Calculated properties

Q: What does DFT (r2SCAN) give for In2BPAs2 in Imm2?
A: The lattice parameter a is 3.850 Å, the unit-cell parameter b is 3.899 Å, the cell length c is 17.66 Å, the mass density is 5.278 g/cm³, the mean nearest-neighbour (NN) spacing is 2.376 Å and the shortest nearest-neighbor distance is 2.181 Å.

Task: estimate the MS2 result for Pd6AgAlGa in Fmm2 (remark: doubtful: it includes the strain energy of another functional's geometry).
Answer: enthalpy of mixing ΔH_mix from the Fmmm end members Pd6AgAl2 and Pd6AgGa2 -0.054 meV per atom

Q: What does hybrid DFT (HSE06) give for a Ge_P center in CsAgPSe3 in P21/c (1 of 4 replaced)?
A: The calculated largest eigenvalue gap in the neighborhood of the Fermi level is 2.428 eV and the calculated occupied-unoccupied gap is 0.000 eV.
Measurements on undoped CsAgPSe3 (P21/c) find a band gap of 2.55 eV (powder, 295 K, diffuse reflectance).

Q: What does hybrid DFT (HSE06) give for O substituting for N (site 1 of 3) in TaNb6C2N5 in P-6m2 (6.67% O)?
A: The electronic density of states near the Fermi level (within about 0.4 eV) is 0.258 states/eV per atom.